{"formula": "ScGaAl2N4", "sg": "P4mm, tetragonal", "xc": "PBEsol", "remark": "doubtful: it includes the strain energy of another functional's geometry", "formation energy [eV/atom]": -1.15}
{"formula": "V2SSe2", "sg": "P-3m1, trigonal", "case": "at 1 GPa", "xc": "PBE+D3(BJ)", "remark": "doubtful", "density of states within about 0.2 eV of the Fermi level [states/eV per atom]": 0.607, "spin polarisation near the Fermi level [%]": 77.19}
{"formula": "LiGaAsCl", "sg": "I212121, orthorhombic", "case": "biaxially strained by -2% in the (010) plane", "xc": "PBE", "remark": "without LO-TO splitting", "highest zone-center phonon [cm-1]": 329}
{"formula": "TaSiC2", "sg": "P63mc", "xc": "PET-MAD-S 1.6 (machine-learned potential)", "elastic constant C44 [GPa]": 79.09, "Poisson's ratio (Hill average)": 0.275, "longitudinal speed of sound in a polycrystal [km/s]": 6.690, "transverse speed of sound in a polycrystal [km/s]": 3.727, "elastic Debye temperature [K]": 536.2}
{"formula": "CsTiICl2", "sg": "P4/mmm, tetragonal", "xc": "PBE", "density of states within about 0.2 eV of the Fermi level [states/eV per atom]": 0.720, "spin polarisation near the Fermi level [%]": 100, "largest spin moment on one atom [μB]": 1.471}
{"formula": "RuCo4Si10", "sg": "R-3m, rhombohedral", "case": "under uniaxial strain of -3% in the [0001] direction", "xc": "PET-OMat-S (machine-learned potential)", "energy relative to the unstrained cell [meV/atom]": 6.980, "uniaxial stress, positive in tension [GPa]": -5.530}
{"formula": "RuCu3", "sg": "P-6m2, hexagonal", "xc": "MACE-MPA-0 (machine-learned potential)", "elastic constant C44 [GPa]": 52.55, "Poisson's ratio (Hill average)": 0.337, "longitudinal speed of sound in a polycrystal [km/s]": 4.959, "transverse speed of sound in a polycrystal [km/s]": 2.460, "elastic Debye temperature [K]": 353.1}
{"formula": "Zr6GaAl5", "sg": "C2/m, monoclinic", "xc": "PBE", "density of states within about 0.4 eV of the Fermi level [states/eV per atom]": 0.704}
{"formula": "WMoAl10", "sg": "P312", "case": "+0.75% uniaxial strain along [1-100]", "xc": "r2SCAN", "lattice constant a [Å]": 4.891, "lattice constant c [Å]": 8.820, "density [g/cm³]": 5.018, "mean distance to the nearest neighbour [Å]": 2.735, "shortest distance from Al to its first shell of neighbours [Å]": 2.729, "longest distance from Al to its first shell of neighbours [Å]": 2.867}
{"formula": "MgCdZn2O4", "sg": "Pm, monoclinic", "xc": "PET-OMat-S (machine-learned potential)", "volume [Å³/atom]": 13.4}
{"formula": "TiNb2TaC4", "sg": "P2/m, monoclinic", "case": "under uniaxial strain of +2.4% in the [010] direction", "xc": "PET-MAD-S 1.6 (machine-learned potential)", "volume [Å³/atom]": 11.1}
{"formula": "GeBi2Te4", "case": "isolated sheet, strained +0.5% along both in-plane axes", "xc": "PBEsol", "remark": "doubtful", "ionization potential [eV]": 4.65}
{"formula": "BaCaTi2O6", "sg": "P4mm, tetragonal", "case": "biaxially strained by +3% in the (001) plane", "xc": "rigid-ion Morse (force field)", "remark": "doubtful", "volume [Å³/atom]": 12.5}
{"formula": "Ti2AlCu", "sg": "P4mm, tetragonal", "case": "lattice parameters set to Ti2CoCu values", "xc": "AM05", "density of states within about 0.2 eV of the Fermi level [states/eV per atom]": 0.890, "mean Fermi velocity [10⁵ m/s]": 2.698}
{"formula": "BiSbSeTe2", "sg": "Cm, monoclinic", "xc": "PBEsol+D3", "calculated band gap [eV]": 0.00}
{"formula": "WMoO6", "sg": "Cmm2, orthorhombic", "case": "under uniaxial strain of -1% in the [100] direction", "xc": "vdW-DF-C09", "remark": "doubtful", "hole mass (harmonic mean over directions) [m_e]": 1.679}
{"formula": "CdHgSe2", "sg": "P-4m2, tetragonal", "case": "biaxially strained by -0.5% in the (001) plane", "xc": "Stillinger-Weber (force field)", "remark": "without LO-TO splitting", "highest zone-center phonon [cm-1]": 244}
{"formula": "InScZnO4", "sg": "R3m, rhombohedral", "case": "biaxially strained by -1.6% in the (11-20) plane", "xc": "PET-OMat-S (machine-learned potential)", "volume [Å³/atom]": 12.9}
{"formula": "Hf3Zr2N5", "sg": "Immm, orthorhombic", "case": "biaxially strained by +2% in the (100) plane", "xc": "r2SCAN", "density of states within about 0.2 eV of the Fermi level [states/eV per atom]": 0.303, "mean in-plane stress, positive in tension [GPa]": 10.17}
{"formula": "Sc4GaN5", "sg": "C2/m, monoclinic", "case": "biaxially strained by +2% in the (100) plane", "xc": "PET-OMat-S (machine-learned potential)", "energy relative to the unstrained cell [meV/atom]": 10.97, "mean in-plane stress, positive in tension [GPa]": 7.535}
{"formula": "WMoS2Se2", "sg": "Pm, monoclinic", "case": "biaxially strained by -3% in the (001) plane", "xc": "r2SCAN", "calculated band gap [eV]": 1.13, "measured": "WMoS2Se2 (alloy, P63/mmc): optical gap = 1.74 eV (nanostructure, UV-Vis absorbance)"}
{"formula": "Si2GeO6", "sg": "C222, orthorhombic", "case": "(100)-plane biaxial strain: +3%, cell clamped out of plane", "xc": "CHGNet 0.3.0 (machine-learned potential)", "energy relative to the unstrained cell [meV/atom]": 17.26, "mean in-plane stress, positive in tension [GPa]": 6.089}
{"formula": "SnSi3C4", "sg": "P-43m", "case": "-1.6% uniaxial strain along [111]", "xc": "LDA", "calculated band gap [eV]": 1.69}
{"formula": "Sr2RuHfO6", "sg": "I4/m", "xc": "LDA", "volume [Å³/atom]": 12.4}
{"formula": "Pt3Zn3Sn2", "sg": "Pmm2", "case": "+2% biaxial strain in the (010) plane", "xc": "PBE", "volume [Å³/atom]": 18.4}
{"formula": "CaHfCo5Ni5", "sg": "Cmm2, orthorhombic", "case": "under uniaxial strain of -3.6% in the [010] direction", "xc": "LDA", "density of states within about 0.4 eV of the Fermi level [states/eV per atom]": 1.368, "spin polarisation near the Fermi level [%]": -42.80, "largest spin moment on one atom [μB]": 1.317, "energy relative to the unstrained cell [meV/atom]": 11.58, "uniaxial stress, positive in tension [GPa]": -7.984}
{"formula": "BiGa2N3", "sg": "P3m1, trigonal", "xc": "LDA", "density [g/cm³]": 8.037, "mean distance to the nearest neighbour [Å]": 2.025, "lattice constant a [Å]": 3.255, "lattice constant c [Å]": 17.59, "mean distance from the Bi site to its 4 nearest neighbours [Å]": 2.322}
{"formula": "HfZrS2Se2", "sg": "P-3m1, trigonal", "case": "uniaxially strained by +3% along [1-100], zero transverse strain", "xc": "MACE-MPA-0+D3(BJ) (machine-learned potential)", "remark": "without LO-TO splitting", "highest zone-center phonon [cm-1]": 303}
{"formula": "Ba2BiNbO6", "sg": "P4/mmm, tetragonal", "case": "lattice parameters set to Sr2BiNbO6 values", "xc": "PBE", "density of states within about 0.2 eV of the Fermi level [states/eV per atom]": 0.126}
{"formula": "orthorhombic perovskite barium lead oxide", "xc": "r2SCAN", "longest distance from O to its first shell of neighbours [Å]": 2.177}
{"formula": "manganous sulfide", "sg": "R-3m, rhombohedral", "case": "biaxially strained by -2.4% in the (0001) plane", "xc": "PBEsol", "strain normal to the (0001) plane [%]": 2.304}
{"formula": "PbSi3Ge4", "sg": "Amm2, orthorhombic", "xc": "PET-OMat-S+D3(BJ) (machine-learned potential)", "volume [Å³/atom]": 23.6}